Computed values

Mg1 O3 Si1, film with its surfaces parallel to the (100) planes, with a thickness of about 12 Å, orientation given in the ordered crystal's own axes / r2SCAN+D3(BJ) / VBM depth below vacuum: 8.08 eV
Ca2 F6 Sr1(100) in I4/mmm, No. 139, d_slab = 5.9 Å / PBE+D3(BJ) / VBM depth below vacuum: 6.34 eV
3C-SiC(110), H-terminated 6.2 Å slab / r2SCAN+D3(BJ) / VBM depth below vacuum: 5.38 eV
Mo1 S1 Te1 in R3m, No. 160, free-standing 2D crystal, 2-layer stack / PBE+D3(BJ) (remark: doubtful) / VBM depth below vacuum: 5.84 eV
Al3 As2 P1(010) in Imm2, No. 44, d_slab = 12.0 Å / LAK / VBM depth below vacuum: 5.79 eV
antifluorite Mg2Ge(111) in Fm-3m, No. 225, d_slab = 7.3 Å / WC / VBM depth below vacuum: 3.39 eV
Pb1 Se1, free-standing 2D crystal / GGA-PBE (remark: doubtful) / VBM depth below vacuum: 6.40 eV
Cd1 S1, film with its surfaces parallel to the (11-20) planes, roughly 8 Å in thickness, outermost S sites occupied by Te / BLYP / VBM depth below vacuum: 5.34 eV
beta-HgS(110), d_slab = 8.4 Å / GGA-PBEsol / VBM depth below vacuum: 5.54 eV [expt.: HgS (phase not stated): ionisation energy = 5.9 eV (photoelectric threshold)]
ilmenite CdSnO3 in R-3, (11-20) surface, 5.5 Å film / GGA-PBE / VBM depth below vacuum: 6.66 eV
chalcopyrite CuGaSe2(110), d_slab = 10.1 Å / optB86b-vdW / VBM depth below vacuum: 5.32 eV
SnS2 in Fd-3m, (001) surface, 5.2 Å film / PBE+D3 / VBM depth below vacuum: 5.88 eV [expt.: SnS2 (2H polytype, hexagonal layered, P-3m1): ionisation energy = 6.44 eV (single crystal, (001) face, 300 K, XPS valence band and secondary electron cut-off)]
ordered Sn0.5Si0.5O2(110) in I4_1/amd, No. 141, d_slab = 9.3 Å / revPBE+D3(BJ) / VBM depth below vacuum: 7.90 eV
cuprite Cu2O(111), d_slab = 9.8 Å / GGA-PBEsol / VBM depth below vacuum: 4.86 eV [expt.: ionisation energy = 5.78 eV ((111) face, 90 K, 6 eV laser photoemission)]
ordered CdS0.5Se0.5(11-20) in P3m1, No. 156, d_slab = 6.3 Å / LAK / VBM depth below vacuum: 6.25 eV
Al5 Ga1 Sb6(010) in Cm, No. 8, d_slab = 13.2 Å / GGA-PBE / VBM depth below vacuum: 4.75 eV
Ge1 S1(11-20) in R3m, No. 160, d_slab = 16.9 Å / BLYP / VBM depth below vacuum: 4.36 eV [expt.: Ge1 S1 (orthorhombic (Ge1 S1-type, Pnma)): ionisation energy = 5.7 eV (photoemission)]
Cd2 Cl6 Hg1 in C2/m, No. 12, free-standing 2D crystal, 1-layer-thick film / LDA / VBM depth below vacuum: 7.75 eV
Al2 Ga1 Li3 O6(100) in C2/m, No. 12, d_slab = 8.7 Å / PBE0@PBE / VBM depth below vacuum: 6.76 eV
scheelite-type BiAsO4(001), d_slab = 11.9 Å / HSE06@PBE / VBM depth below vacuum: 8.31 eV
ordered ZnS0.4Se0.4Te0.2(100) in Imm2, No. 44, d_slab = 4.0 Å / GGA-PBEsol / VBM depth below vacuum: 5.19 eV
ordered Sn0.5Ge0.5Se, free-standing 2D crystal / PBE0@PBE / VBM depth below vacuum: 5.36 eV
ordered W0.5Mo0.5O3 in Pmc2_1, No. 26, free-standing 2D crystal, 2-layer stack / HSE06@PBE (remark: doubtful) / VBM depth below vacuum: 9.96 eV
ordered InSe0.5S0.5 in R3m, No. 160, free-standing 2D crystal, 1-layer-thick film / PBE+D3(BJ) (remark: doubtful) / VBM depth below vacuum: 6.31 eV